DFT results

With SevenNet-0 (machine-learned potential), we obtain for PdCo2Si2 in P4/mbm, no. 127 a lowest optical-branch frequency at the BZ center (negative for an imaginary mode) of 71.80 cm^-1. Calculations on BeK4P2 in R-3m, no. 166 with PET-OMat-S (machine-learned potential) yield a volume per atom of 32.7 Å³ per atom. In experiments on it, the volume is 32.36 Å³/atom (diffraction). Calculations on vacancy-ordered double perovskite SnCs2Cl6 with PET-OMAD-S (machine-learned potential) yield an enthalpy of formation of -1.59 eV per atom. With PBEsol, we obtain for SnTaAsO6 in P312 (remark: without LO-TO splitting) a highest-frequency Γ mode without LO–TO splitting of 758 cm^-1. Calculations on Zn4MgSeTe4 in Imm2, no. 44 (under uniaxial strain of +1.2% in the [001] direction) with MACE-MPA-0 (machine-learned potential) yield an E_strained − E_unstrained of 0.416 meV/atom and a tension-positive uniaxial stress of 0.384 GPa. With EAM (force field), we obtain for PdTa in P4/mmm, no. 123 (remark: doubtful: it relaxed to a cell whose proportions differ from the given one's by over 8%) a single-crystal elastic constant C11 of 357.8 GPa, a single-crystal elastic constant C12 of 83.23 GPa, a single-crystal elastic constant C13 of 137.9 GPa, a single-crystal elastic constant C33 of 251.7 GPa and a single-crystal elastic constant C44 of 44.04 GPa. Calculations on Ba2PBr in R-3m, no. 166 (using the Ba2PCl cell parameters) with PBEsol (remark: without LO-TO splitting) yield a highest-frequency Γ mode without LO–TO splitting of 218 cm^-1. Calculations on NbLu2PO8 in P-42m, no. 111 with PBEsol yield a Debye characteristic temperature from elastic data of 396.2 K. With r2SCAN, we obtain for Pb4MgSe2Te3 in R3m, no. 160 a calculated band gap of 0.89 eV. With LDA, we obtain for Na6O2S in P-31m, no. 162 a volume per atom of 19.1 Å³ per atom. Calculations on AuScMg2 in F-43m, no. 216 with rev-vdW-DF2 yield a volume per atom of 19.3 Å³ per atom. Calculations on IrPt2Al2 in P-3m1 (at 10 GPa) with vdW-DF3-opt1 yield a volume per atom of 14.5 Å³ per atom. With PBEsol, we obtain for SnSi2 in I4_1/amd, no. 141 (+0.8% biaxial strain parallel to (110)) an E_strained − E_unstrained of 1.013 meV/atom and a direction-averaged in-plane stress σ_ip (positive for tension) of 0.923 GPa. With HISS, we obtain for CuAlRu2 in R-3m, no. 166 a volume per atom of 13.2 Å³ per atom. Calculations on CuNiHfSi2 in I-4m2, no. 119 with HSE06 yield an enthalpy of formation of -0.63 eV per atom. Calculations on GaInB2P4 in Amm2, no. 38 with PBEsol yield a calculated band gap of 0.00 eV. Calculations on MgLi2SiSe3S in P1, no. 1 with PET-OMAD-S (machine-learned potential) yield a Voigt–Reuss–Hill shear modulus of 14.05 GPa, an E_VRH of 37.34 GPa, a Voigt-Reuss-Hill Poisson ratio ν_VRH of 0.329, a polycrystalline longitudinal elastic wave velocity v_l of 4.218 km s⁻¹, a transverse wave speed c_T in a polycrystalline solid of 2.130 km s⁻¹ and a Debye characteristic temperature from elastic data of 252.0 K. With LDA, we obtain for wurtzite GaN in P63mc (+3% shear strain between [0001] and [1-100]) a calculated band gap of 1.97 eV. Measurements on unstrained GaN (wurtzite, P63mc) find a band gap of 3.5 eV (300 K). Calculations on Ga2ZnAgLa in I-4m2, no. 119 with PBEsol yield a lowest optical-branch frequency at the BZ center (negative for an imaginary mode) of 54.96 cm^-1. With BEEF-vdW, we obtain for AgSrO2 in P4/mmm, no. 123 (under uniaxial strain of -0.8% in the [001] direction) an electronic DOS in a window of about ±0.2 eV centered on the Fermi energy of 0.174 states/eV per atom, a Fermi-surface average of v_F of 7.526 10⁵ m/s, an E_strained − E_unstrained of 0.480 meV/atom and a tension-positive uniaxial stress of -1.004 GPa. Calculations on PtRh2Ti3 in P4/mmm, no. 123 with PBEsol yield a basal-plane ρλ of 7.476 10⁻¹⁶ Ω m², an out-of-plane (c-axis) ρλ product of 6.917 10⁻¹⁶ Ω m², a Voigt-Reuss-Hill Poisson ratio ν_VRH of 0.367, a polycrystalline longitudinal elastic wave velocity v_l of 5.324 km s⁻¹, a transverse wave speed c_T in a polycrystalline solid of 2.438 km s⁻¹ and a Debye characteristic temperature from elastic data of 334.4 K. With r2SCAN, we obtain for SnAu2BaSe4 in I222, no. 23 a hole effective mass m_h* harmonically averaged over directions of 0.559 m₀. Calculations on anatase TiO2 in I4_1/amd, no. 141 with DSH yield a calculated band gap of 4.39 eV. In experiments on TiO2 (I41/amd), the band gap is 3.2 eV (anatase, bulk value). Calculations on BaV2PdO8 in P-3 (+2% biaxial strain in the (11-20) plane, other dimensions held) with r2SCAN yield an E_strained − E_unstrained of 3.827 meV/atom and a direction-averaged in-plane stress σ_ip (positive for tension) of 2.079 GPa.